Calculated properties

Q: What does DFT (LDA) give for TaNb3O8 (space group P2/m)?
A: The calculated band gap is 0.00 eV.

Q: What does DFT-PBE give for TiSi (space group Cmmm) (-1% biaxial strain parallel to (010))?
A: The calculated band gap is 0.00 eV.
When unstrained TiSi (Pnma) is measured, the band gap is 0 eV (metallic, no gap).

Task: estimate the DFT (LDA) result for 2H-Si (uniaxial [1-100] strain of -0.5%).
Answer: calculated band gap 0.27 eV
Measurements on unstrained Si (4-layer polytype, P63/mmc) find a band gap of 1.2 eV (optical transmission).

Q: What does DFT-HSE06 give for Zn2STe (space group R3m) (+1.5% uniaxial strain along [0001])?
A: The calculated band gap is 1.16 eV.
Measurements on unstrained ZnS0.5Te0.5 (alloy) find a band gap of 2.36 eV.

Q: What does DFT-PBE give for Ba2SnTiO6 (space group P4/mmm) (+0.5% biaxial strain parallel to (110))?
A: The calculated band gap is 1.57 eV.

Q: What does HSE03 give for Ge2SSe (space group Pmn21)?
A: The calculated band gap is 1.21 eV.
Measurements on Ge2SSe (alloy, Pnma) find a band gap of 1.28 eV (optical absorption).

Q: What does DFT-PBE give for InGaO3 (space group R32) (-2.25% biaxial strain parallel to (0001))?
A: The calculated band gap is 1.57 eV.
In experiments on unstrained InGaO3 (β-Ga2O3 type, C2/m), the band gap is 3.3 eV (approximate).

Q: What does DFT-r2SCAN give for Pb3Zr2S7 (space group I4/mmm)?
A: The calculated band gap is 0.65 eV.

Task: estimate the LAK result for TaNbCN (space group Pm) (uniaxial [100] strain of -3%).
Answer: calculated band gap 0.00 eV

Task: estimate the DFT-PBEsol result for 10H-SiC (space group P3m1) (+2.4% biaxial strain parallel to (0001)).
Answer: calculated band gap 1.76 eV
In experiments on unstrained SiC (6-layer polytype, P63mc), the band gap is 3.02 eV (an indirect gap, less the exciton's binding energy, at 4.2 K, by photoluminescence).

Q: What does HSE06@PBE give for Mg3SeTe2 (space group P3m1) (+0.5% biaxial strain parallel to (0001))?
A: The calculated band gap is 2.68 eV.

Q: What does GLLB-SC give for a sheet of PbTe (same cell size and shape as SnTe)?
A: The calculated band gap is 1.84 eV.

Task: estimate the r²SCAN+rVV10 result for NbSiC2 (space group R3m).
Answer: calculated band gap 0.00 eV

Q: What does DFT-HSE06 give for Sb3As (space group R-3m)?
A: The calculated band gap is 0.00 eV.

Q: What does DFT-PBEsol give for Ru3Pt2Ni3 (space group P4mm) (same cell size and shape as Fe3Pt2Ni3)?
A: The calculated band gap is 0.00 eV.

Task: estimate the HSE06@PBE result for Sr2HfZrN4 (space group C2/m) (uniaxial ε_[100] = +4.5%, ε⊥ = 0).
Answer: calculated band gap 1.20 eV

Q: What does DFT-PBE give for SnGeSe2 (space group R-3m) (uniaxial [1-100] strain of -0.75%)?
A: The calculated band gap is 0.00 eV.

Q: What does DFT-PBEsol give for YSc2Al3N6 (space group C2)?
A: The calculated band gap is 0.78 eV.

Q: What does GW (G0W0@PBE) give for half-Heusler TaFeSb (space group F-43m) (+0.5% biaxial strain in the (001) plane)?
A: The calculated band gap is 0.55 eV.
Experiment gives unstrained TaFeSb (F-43m) a band gap of 0.53 eV (room-temperature FTIR reflectance).

Q: What does DFT-HSE06 give for Ca2TeSe (space group P4mm) (P4mm order with 50% unlike pairs)?
A: The calculated band gap is 2.38 eV.

Task: estimate the HSE06@PBE result for alpha-GeSe (-2% biaxial strain parallel to (100)).
Answer: calculated band gap 0.91 eV
In the lab, unstrained GeSe (Pnma) shows a band gap of 1.2 eV (optical).

Task: estimate the revTPSS result for RuCoNiSi6 (space group P3m1).
Answer: calculated band gap 0.00 eV

Task: estimate the vdW-DF-cx result for w-BN (space group P63mc).
Answer: calculated band gap 5.20 eV
When BN (hexagonal, P63/mmc) is measured, the band gap is 6.4 eV (approximate).

Q: What does vdW-DF-C09 give for ScAlN2 (space group P4/mmm) (under +1.5% shear between [100] and [001])?
A: The calculated band gap is 0.59 eV.